Simulation summary

Task: estimate the DFT-r2SCAN result for Sr₂RhGa (#160).
Answer: basal-plane ρ_e-ph at room temperature 17.72 uOhm cm, phonon-limited resistivity along the c axis at room temperature 39.02 uOhm cm, λ_ep 0.298 and mean free path of electrons at room temperature 10.01 nm

Q: What does MACE-MPA-0 (machine-learned potential) give for K₂TaNbO₆ (#44)?
A: The V/N is 13.4 Å3/atom.

Q: What does DFT-HSE06 give for BaGa₂O₄ (#182)?
A: The V/N is 16.0 Å3/atom.

Task: estimate the DFT-PBEsol result for HgHfF₆ (#148).
Answer: theoretical density 5.529 g/cm3, average distance from each atom to its closest neighbor 2.036 Å, a 5.870 Å, cell length c 14.89 Å and mean distance between the fluorine site and the 2 closest atoms 2.144 Å

Task: estimate the TM result for Li₃As (#225).
Answer: V/N 13.8 Å3/atom
In the lab, Li3As (P63/mmc) shows a volume of 16.27 Å³/atom (diffraction).

Task: estimate the SevenNet-0 (machine-learned potential) result for Ru2PtPd (P4/mmm) (on the lattice of Fe2PtPd) (remark: without LO-TO splitting).
Answer: highest phonon wavenumber at q = 0 (without LO–TO splitting) 211 cm^-1

Task: estimate the DFT-PBEsol result for VFeCoGa (F-43m) (+0.8% biaxial strain in the (001) plane).
Answer: V/N 11.4 Å3/atom

Q: What does DFT-HSE06 give for Sr₄ZnIn (#123) (+2.4% uniaxial strain along [001], other dimensions held)?
A: The lowest Γ-point phonon frequency excluding acoustic modes (imaginary reported as negative) is 32.03 cm^-1.

Q: What does DFT (LDA) give for LaYTl₂S₄ (#10) (+2.4% biaxial strain in the (001) plane)?
A: The calculated minimum direct band gap is 1.809 eV.

Q: What does MACE-MPA-0 (machine-learned potential) give for InAl₂GaBAs₅ (#8) (+1% biaxial strain in the (001) plane) (remark: without LO-TO splitting)?
A: The highest phonon wavenumber at q = 0 (without LO–TO splitting) is 434 cm^-1.

Task: estimate the DFT-r2SCAN result for K₂Te (#129).
Answer: V/N 41.9 Å3/atom
As measured, K2Te (Fm-3m) has a volume of 45.15 Å³/atom (diffraction).

Task: estimate the r2SCAN+rVV10+SOC result for K₂PdPt₂Te₄ (#69) (remark: doubtful: the cell and its end members may not have kept one structure).
Answer: formation energy referenced to the Fmmm phases of K₂Pt₃Te₄ and K₂Pd₃Te₄ 7.133 meV per atom

Task: estimate the DFT-r2SCAN result for Pb4Zn2SeTe5 (P3m1) (remark: doubtful: this method may have relaxed the cell to another structure than the given one).
Answer: average electron effective mass 0.22 mₑ

Q: What does DFT-HSE06 give for Pt₅Pd (#65)?
A: The formation energy from the elements is -0.02 eV/atom.

Q: What does DFT-r2SCAN give for HgGa4As4S (R3m)?
A: The lowest Γ-point phonon frequency excluding acoustic modes (imaginary reported as negative) is 26.11 cm^-1, the mean κ_lat (T = 300 K) is 5.990 W m⁻¹ K⁻¹, the lattice thermal conductivity perpendicular to the c axis at room temperature is 8.045 W m⁻¹ K⁻¹ and the κ_l,avg (300 K, no isotope scattering) is 6.076 W m⁻¹ K⁻¹.

Q: What does PET-MAD-S 1.6 (machine-learned potential) give for Ga₂Al₂PSb₃ (#160)?
A: The elastic constant C44 is 28.43 GPa, the ν_H is 0.261, the estimated Vickers hardness (empirical correlation) is 4.647 GPa, the v_L (polycrystal) is 4.581 km s⁻¹, the polycrystalline shear wave velocity is 2.607 km s⁻¹ and the Debye temperature Θ_D from the average sound velocity is 287.5 K.

Task: estimate the GFN1-xTB (tight binding) result for HfTi₅C₃N₃ (#99).
Answer: V/N 9.8 Å3/atom

Q: What does DFT-HSE06 give for MgGa₂ (#166)?
A: The electronic DOS in a window of about ±0.2 eV centered on the Fermi energy is 0.421 states/eV per atom, the Fermi-surface average of v_F is 10.23 10⁵ m/s, the elastic constant C11 is 31.90 GPa, the elastic constant C12 is 57.07 GPa, the elastic constant C13 is 28.99 GPa and the elastic constant C33 is 88.26 GPa.

Task: estimate the PET-OMAD-S+D3(BJ) (machine-learned potential) result for AgTaCl₆ (#148) (-0.75% biaxial strain in the (0001) plane).
Answer: V/N 22.4 Å3/atom

Task: estimate the DFT-PBEsol result for CuHg₂BS₄ (#82) (+0.75% uniaxial strain along [100]).
Answer: V/N 18.8 Å3/atom

Q: What does TM give for Mn2FeOsSi8 (I4/mmm)?
A: The V/N is 13.0 Å3/atom.

Q: What does DFT-PBEsol give for RbSnInBr₄Cl₂ (#5)?
A: The highest phonon frequency at q = 0 for the cell used in the calculation is 230.0 cm^-1.

Q: What does PET-OMat-S (machine-learned potential) give for CrMn₂Ga (#225) (+1.2% biaxial strain in the (001) plane)?
A: The V/N is 12.0 Å3/atom.

Task: estimate the M06-SX result for TaCo2Al (Fm-3m) (-1.5% biaxial strain in the (001) plane).
Answer: calculated E_g 0.00 eV

Task: estimate the DFT-HSE06 result for Cd2SnO4 (Pbam) (+2.4% biaxial strain in the (100) plane).
Answer: V/N 13.0 Å3/atom
In experiments on unstrained Cd2SnO4 (Pbam), the volume is 12.51 Å³/atom (diffraction).

Task: estimate the DFT-r2SCAN result for TaNiB (#63).
Answer: electronic DOS in a window of about ±0.2 eV centered on the Fermi energy 0.322 states/eV per atom, direction-averaged Drude plasma frequency 3.611 eV and direction-averaged ρλ 16.81 10⁻¹⁶ Ω m²

Q: What does WC give for half-Heusler TiPtGe (#216) (+1% uniaxial strain along [001])?
A: The V/N is 17.5 Å3/atom.

Q: What does DFT-r2SCAN give for Zn3Al2Se6 (R3)?
A: The a is 6.871 Å, the cell length c is 19.32 Å, the theoretical density is 4.564 g/cm3, the average distance from each atom to its closest neighbor is 2.396 Å and the average distance between Zn and its 4 nearest neighbours is 2.459 Å.

Q: What does DFT-PBEsol give for CuMg₂AlS₄ (#121)?
A: The bulk elastic modulus is 71 GPa.

Q: What does SevenNet-0 (machine-learned potential) give for InAl₂GaO₆ (#8)?
A: The formation energy from the elements is -2.35 eV/atom.

Q: What does LDA (VWN) give for CuAuAl2S4 (I-4)?
A: The calculated E_g is 1.14 eV.

Task: estimate the DFT-r2SCAN result for Mg₂AuZn₃ (#166).
Answer: V/N 16.5 Å3/atom